Benchmark for HoCu2Si2 (I4/mmm)

### Lattice constant a
| source | value | notes |
|---|---|---|
| GGA-PBEsol | 3.923 Å | calculated |
| experiment | 3.952 Å | 293 K, neutron powder diffraction |

### Lattice constant c
| source | value | notes |
|---|---|---|
| GGA-PBEsol | 9.882 Å | calculated |
| experiment | 9.971 Å | 293 K, neutron powder diffraction |
| experiment | 9.972 Å | ThCr2Si2 type, powder, 300 K, X-ray diffraction |